formula & space group & system & theory & remark & result & observed \\
\hline
HfSnS$_{2}$Se$_{2}$ & - & 2D form & HSE & - & theoretical smallest direct gap 1.240 eV & - \\
rhombohedral BiSbSe$_{2}$Te & R3m & - & PBE+D3(BJ) & without LO-TO splitting & highest zone-center phonon frequency 177 cm⁻¹ & highest zone-centre phonon = 186.6 cm⁻¹ (5 K, polarised Raman scattering) \\
orthorhombic WO$_{3}$ & Cmcm & - & GGA-PBEsol & - & theoretical smallest direct gap 1.659 eV & WO3 (P21/c): smallest direct gap = 3.5 eV (direct optical gap, photoelectrochemical) \\
orthorhombic Ti$_{3}$GeO$_{8}$ & Cmmm & under biaxial strain of -2.4% in the (010) plane & GFN1-xTB (tight binding) & - & hole mass (harmonic mean over directions) 1.157 m_e; energy relative to the unstrained cell 14.88 meV/atom; mean in-plane stress, positive in tension -11.24 GPa & - \\
ZrNbN2 & P-6m2 & - & GGA-PBE & - & density of states within about 0.2 eV of the Fermi level 0.391 states/eV per atom; mean Fermi velocity 4.175 10⁵ m/s & - \\
tetragonal AlTaO$_{4}$ & P-4m2 & - & HSE06@PBE & - & theoretical smallest direct gap 5.045 eV & - \\
cubic Rb$_{2}$SiF$_{6}$ & Fm-3m & [001] axis strained uniaxially by +1% & r²SCAN & doubtful & hole mass (harmonic mean over directions) 8.901 m_e & - \\
tetragonal In$_{3}$SbP$_{2}$ & I-4m2 & under biaxial strain of -0.5% in the (110) plane & GGA-PBE & - & energy relative to the unstrained cell 0.269 meV/atom; mean in-plane stress, positive in tension -0.315 GPa & - \\
tetragonal BaAl$_{4}$ & I4/mmm & under biaxial strain of -4.5% in the (100) plane & GGA-PBEsol & - & volume 21.8 Å³ per atom & - \\
CuAlSiSe4 & I-4 & - & GGA-PBE & - & volume 23.3 Å³ per atom & - \\
B1 InN & - & - & GGA-PBE & - & longitudinal speed of sound in a polycrystal 5.912 km/s; transverse speed of sound in a polycrystal 3.408 km/s; elastic Debye temperature 478.5 K & InN (wurtzite, P63mc): Debye temperature = 660 K (calorimetric, calorimetry) \\
trigonal MnCl$_{2}$ & P-3m1 & - & GGA-PBEsol & not the ground state & net magnetic moment 1.67 μB per atom & - \\
tetragonal HfTi$_{3}$N$_{4}$ & P4/mmm & under biaxial strain of +0.5% in the (001) plane & GGA-PBE & - & strain normal to the (001) plane -0.205 % & - \\
PdAu6BiIn2 & P3m1 & - & r²SCAN & - & theoretical band gap 0.00 eV & - \\
trigonal WMoN$_{2}$ & P-3m1 & - & SevenNet-0 (machine-learned potential) & - & bulk modulus 396 GPa & - \\
W4S5Se3 & Pm & +0.5% biaxial strain in the (001) plane & PBE+D3(BJ) & - & volume 18.5 Å³ per atom & - \\
alpha-Cs3Sb2Cl9 & P321 & at 4 GPa & GGA-PBEsol & - & lattice constant a 7.046 Å; lattice constant c 8.804 Å; density 4.218 g/cm³; mean distance to the nearest neighbour 2.750 Å; shortest distance from Cl to its first shell of neighbours 2.485 Å; longest distance from Cl to its first shell of neighbours 2.680 Å & Cs3Sb2Cl9 (P321) at ambient pressure: a = 7.633, c = 9.345 Å (diffraction) \\
orthorhombic Ge$_{3}$Si$_{3}$N$_{8}$ & Imm2 & under biaxial strain of +3% in the (001) plane & PET-MAD-S 1.6 (machine-learned potential) & - & energy relative to the unstrained cell 23.35 meV/atom; mean in-plane stress, positive in tension 13.19 GPa & - \\
Au2CuSn3 & P-3m1 & +2% uniaxial strain along [1-100] & PET-OMat-S (machine-learned potential) & - & volume 22.5 Å³ per atom & - \\
hcp Cd & - & at 3 GPa & GGA-PBEsol & - & volume 20.2 Å³ per atom & Cd (P63/mmc) at ambient pressure: volume = 21.59 Å³/atom (diffraction) \\
monoclinic MgZnO$_{2}$ & Cm & +4.5% [010] uniaxial strain, lateral dimensions fixed & BLYP & - & hole mass (harmonic mean over directions) 1.037 m_e & - \\
orthorhombic BaSrZr$_{2}$O$_{6}$ & Pmm2 & - & GGA-PBE & - & elastic Debye temperature 507.8 K & - \\
cuprite (Cu$_{2}$O) & - & under biaxial strain of +1.2% in the (111) plane & GGA-PBE & - & lowest optical phonon at the zone centre (negative if imaginary) 68.71 cm⁻¹ & - \\
BaCl2 & P-3m1 & - & HSE06@PBE & - & theoretical smallest direct gap 6.324 eV & - \\
trigonal AuCuSn$_{2}$ & P-3m1 & - & GGA-PBEsol & - & density of states within about 0.2 eV of the Fermi level 0.325 states/eV per atom; mean Fermi velocity 11.52 10⁵ m/s & - \\
orthorhombic TiFeH$_{2}$ & Cmmm & initial space group P2/m & GGA-PBE & not the ground state & formation energy -0.28 eV per atom & - \\
trigonal BaMg$_{2}$P$_{2}$ & P-3m1 & under biaxial strain of +0.75% in the (0001) plane & GGA-PBEsol & - & lattice constant a 4.374 Å; lattice constant c 7.468 Å; density 3.326 g/cm³; mean distance to the nearest neighbour 2.748 Å; shortest distance from Ba to its first shell of neighbours 3.246 Å; longest distance from Ba to its first shell of neighbours 3.246 Å & unstrained BaMg2P2 (P-3m1): a = 4.367 Å (powder, Guinier X-ray diffraction) \\
Ti2N2O & Cmc21 & -1% biaxial strain in the (100) plane & r²SCAN & doubtful & hole mass (harmonic mean over directions) 2.091 m_e & - \\
SnGeS2 & - & sheet & DFT-LDA & - & electron affinity 4.14 eV & - \\
α-quartz SiO2 & P3221 & - & HSE06@PBE & - & theoretical smallest direct gap 7.971 eV & SiO2 (P42/mnm): optical gap = 8.75 eV (single crystal, 290 K, optical absorption threshold) \\
zincblende GaAs & F-43m & - & GGA-PBEsol & - & density 5.290 g/cm³; mean distance to the nearest neighbour 2.452 Å; lattice constant a 5.663 Å; mean distance from the As site to its 4 nearest neighbours 2.452 Å & density = 5.3 g/cm³ (zincblende, 300 K), a = 5.653 Å (cubic zinc blende, XRD peak at bulk reference position) \\
monoclinic PbSi$_{2}$S & Cm & - & GGA-PBE & - & density of states within about 0.4 eV of the Fermi level 0.278 states/eV per atom & - \\